Calculated properties

Q: What does DFT-HSE06 give for MgBe₂N₂ in P-3m1, no. 164?
A: The computed minimum direct band gap is 6.60 eV.

Q: What does PBE0 give for BaCaLaZnO₄F in Fmmm, no. 69?
A: The net magnetic moment μ is 0.0 μB/atom.

Task: estimate the DFT-r2SCAN result for MnFe₆Si in Pm-3, no. 200.
Answer: maximum local moment m_max 3.37 μ_B, saturation magnetic polarisation Js 1.41 T, magnitude of the spin polarisation P at the Fermi energy 43 % and magnetic energy difference ΔE = E_other − EFM (lowest-energy other order) -14 meV per magnetic atom

Task: estimate the r²SCAN+U, at the ground state's structure result for Ba2Si3O8 in P21.
Answer: estimated energy separation from the Ce³⁺ 5d state to the conduction band minimum 1.07 eV

Q: What does r²SCAN, against HSE06's band edges give for Na at the Mg position in LiMg₁₅Al₂Te₁₈ in P-1, no. 2?
A: The donor ionization energy is 1.37 eV, the acceptor level above the VBM is 1.50 eV and the min(ET − EV, EC − ET) for the deepest defect level is 1.37 eV.

Task: estimate the DFT-HSE06 result for LiAgHgGeSe4 in I-4.
Answer: computed minimum direct band gap 1.33 eV

Task: estimate the an estimate of Ce³⁺'s light (r²SCAN+U ΔSCF and a learned potential's force constants, scaled to measurement) result for CaMgW₂O₈ in C2/m, no. 12.
Answer: estimated photon energy of 5d → 4f emission from trivalent cerium 3.11 eV

Task: estimate the DFT-HSE06 result for Sc₄Sn₃O₁₂ in P-1, no. 2.
Answer: mean atomic volume 12 A^3/atom